Computed values

Calculations on MnRuBi3P (Pm) with v2-sregTM (remark: not the ground state) yield a density of states within about 0.4 eV of the Fermi level of 0.600 states/eV per atom, a spin polarisation near the Fermi level of -12.63 % and a largest spin moment on one atom of 3.528 μB. Calculations on a neutral Hf-on-Al antisite (12-fold site) in HfCoAl5 (P4/mmm) (28-atom cell, from the pure elements) with PET-OMat-S (machine-learned potential) yield a formation energy of 0.8 eV. Calculations on La incorporated on the Ta sublattice (6-fold site) in TaN (tantalum mononitride) (P-62m) (1 in 18) with HSE12s yield a density of states within about 0.4 eV of the Fermi level of 0.109 states/eV per atom. With DFT-HSE06, we obtain for the (10-10) facet of Co3AuSn2 (P-3m1) (14.9 Å film) a net magnetic moment of 0.8 μB per atom. With DFT-r2SCAN, we obtain for the (010) facet of Rb2AgNbS4 (Fddd) (16.9 Å film) a surface energy of 0.2 J/m². With AM05+U, we obtain for Ca incorporated on the K sublattice in K2UF6 (potassium hexafluorouranate(IV)) (P-62m) (25% Ca) a net spin moment of the cell of 5 μB and a largest spin moment on one atom of 2.502 μB. Calculations on a sheet of CaSb2F12 (P-1) (2 layers) with rVV10 yield an electron affinity of 6.3 eV. Calculations on Ag substituting for Cu in CuSiO3 (Pmma) (1 in 8) with DFT-HSE06 (remark: not the ground state; doubtful) yield a calculated widest gap near the Fermi level of 2.683 eV. When undoped CuSiO3 (dehydrated dioptase, R-3) is measured, the band gap is 3.52 eV (powder, 300 K, UV-VIS reflectance). With DFT-r2SCAN, we obtain for Rh substituting for Nb in ferroelectric LiNbO3 (R3c) (1 in 8) a substitution energy of 9.0 eV. With DFT-PBEsol, we obtain for Pd incorporated on the Rh sublattice in RhCo2Ni3Al6 (P4mm) (1 in 4) a lattice constant a of 2.859 Å, a lattice constant c of 17.41 Å, a mean distance from the doped site to its 14 nearest neighbours of 2.732 Å and a change in volume per atom of 0.257 %. With DFT (LDA), we obtain for the (11-20) facet of TlCdAsBr6 (P312) (13.9 Å film) an ionization potential of 7.0 eV. Calculations on Sc4ZrRu5 (P4/mmm) with r2SCAN+SOC (remark: doubtful: it includes the strain energy of another functional's geometry) yield a formation energy of -0.6 eV per atom. With DFT-PBEsol, we obtain for a (110) film of Mg2Cr2O7 (about 15 Å thick (on the ordered crystal's own axes)) a largest spin moment on one atom of 1.202 μB. Calculations on the (100) facet of Ca3Ag2F8 (P2/m) (13.3 Å film) with DFT (LDA) yield an electron affinity of 4.2 eV. Calculations on the (0001) facet of Co (cobalt) (R-3m) (6.7 Å film) with r2SCAN+rVV10 (remark: doubtful: it includes the strain energy of another functional's geometry) yield a surface energy of 2.6 J/m². Experimentally, Co (Fm-3m) has a mean surface energy of 1.95 J/m² (solid at melting point). Calculations on Pb incorporated on the Ga sublattice in Pd4Ga3Ge (R3) (1 in 12) with DFT-r2SCAN yield a lattice constant a of 7.057 Å, a lattice constant c of 8.500 Å, a mean distance from the doped site to its 13 nearest neighbours of 2.956 Å and a change in volume per atom of 2.822 %. Calculations on the (110) facet of MnNi2Zn (Fm-3m) (6.0 Å film) with DFT-r2SCAN yield a work function of 4.5 eV. Calculations on Nb4Si4Bi3Sb (I4mm) with DFT-PBEsol yield a formation energy of -0.3 eV per atom. With TM, we obtain for neutral Y on the Ag site in YPdAuAg (I-4m2) (32-atom cell) a density of states within about 0.4 eV of the Fermi level of 0.486 states/eV per atom. Calculations on Bi substituting for Hf (next to 4 S and 2 Se) in Hf3TiS7Se (Cm) (1 in 9) with r2SCAN+D3(BJ) (remark: doubtful) yield a lattice constant a of 13.34 Å and a change in volume per atom of 1.144 %. With DFT (LDA), we obtain for the (001) facet of RhAsP (P2_1/c) (11.0 Å film) (remark: doubtful: it includes the strain energy of another functional's geometry) a surface energy of 1.5 J/m². Calculations on a neutral Ga vacancy defect (site 6 of 6) in Ga6Se5S (P3m1) (36-atom cell) with HSE06+D3(BJ) (remark: doubtful) yield a net spin moment of the cell of 0.500 μB and a largest spin moment on one atom of 0.038 μB. With DFT-PBEsol, we obtain for the (11-20) surface of CsScMnBr6 (P312) (10.2 Å film) a calculated band gap of 1.8 eV. Calculations on the (100) facet of ordered Mg0.5Zn0.5O (P-4m2) (4.9 Å film) with r2SCAN+D3(BJ)-ATM yield an electron affinity of 3.2 eV. Calculations on FeCo3Pd2 (P-3m1) with DFT-HSE06 yield a density of states within about 0.2 eV of the Fermi level of 0.436 states/eV per atom, a spin polarisation near the Fermi level of -49.90 % and a largest spin moment on one atom of 3.250 μB. Calculations on a neutral O vacancy (2-fold site) in KNaTa2O6 (Amm2) (40-atom cell) with r2SCAN+D3(BJ)-ATM (remark: doubtful: the moment doesn't fit the electron count, so bands are partly filled on this k-mesh) yield a net spin moment of the cell of 1.446 μB and a largest spin moment on one atom of 0.070 μB. Calculations on the (100) facet of EuPdGe3 (I4mm) (8.9 Å film) with DFT-HSE06 (remark: doubtful: it includes the strain energy of another functional's geometry) yield a surface energy of 0.8 J/m². With optB88-vdW, we obtain for ScNi2Zn10 (P-1) a density of states within about 0.4 eV of the Fermi level of 0.437 states/eV per atom. Calculations on InGa2Sn (P4/nmm) with PET-OMat-S (machine-learned potential) yield a formation energy of 0.0 eV per atom. With DFT-HSE06, we obtain for the (10-10) facet of Hf2Mn3Ga (P6_3/mmc) (12.7 Å film) a density of states within about 0.2 eV of the Fermi level of 0.437 states/eV per atom, a spin polarisation near the Fermi level of -13.96 % and a largest spin moment on one atom of 4.268 μB. Calculations on ZrSSe (P2/m) with r2SCAN+D3(BJ) yield a lattice constant a of 6.044 Å, a lattice constant b of 3.728 Å and a lattice constant c of 6.448 Å. Calculations on CuGeAsSe (R3m) with DFT-r2SCAN yield a density of states within about 0.4 eV of the Fermi level of 0.159 states/eV per atom.